MgScIr2Ga2 (P-3m1), (11-20) surface, 4.3 Å film; optB88-vdW (remark: doubtful: it includes the strain energy of another functional's geometry); E_surf 1.63 J m-2
Sc8InS4 (No. 87), Va_S×, 26-atom simulation cell, with respect to the elemental phases; HSE06 hybrid DFT (remark: doubtful: it includes the strain energy of another functional's geometry); defect formation energy 4.35 eV
HgP2 (P43212), (001) surface, 19.6 Å film; r2SCAN meta-GGA; E_surf 0.39 J m-2
FeCr2S4 (No. 12); DFT (PBEsol); DOS near EF (about ±0.2 eV) 0.656 states/eV per atom
Y8SiBi3Te4 (R-3m), neutral Te vacancy (site 1 of 2), 32-atom cell, from the pure elements; DFT (PBEsol); defect formation energy 3.85 eV
CaZn2O3 (No. 156); WC; calculated largest spacing between adjacent energy levels near the Fermi level 1.125 eV; calculated gap between the highest occupied and lowest unoccupied levels 1.125 eV
SiC (No. 136); r2SCAN+D3(BJ); volume 10.7 Å^3/atom; vs measured: SiC (R3m): volume 10.36 Å³/atom (diffraction)
ordered MgTe0.75Se0.25 (No. 221); r2SCAN meta-GGA; median optical transition energy E_med 5.162 eV; mixing energy relative to MgSe and MgTe in the Fm-3m structure 40.73 meV atom⁻¹
NbGa5Se9 (No. 1), closely spaced dopants; r2SCAN meta-GGA; pair interaction energy (negative = attractive) -0.583 eV
Cu3P (No. 185), Va_Cu× (site 4 of 4), 24 atoms per supercell; r2SCAN meta-GGA; average nearest-neighbor outward relaxation at the defect site -0.032 Å; greatest distance moved by any host atom 0.121 Å
In3Ga3PAs5 (No. 1); PBEsol+D3(BJ) (remark: doubtful: it includes the strain energy of another functional's geometry); mixing energy relative to Ga6PAs5 and In6PAs5 in the Cm structure 17.54 meV atom⁻¹
FeCoGe4 (No. 65); HSE06 hybrid DFT; calculated bandgap 0.00 eV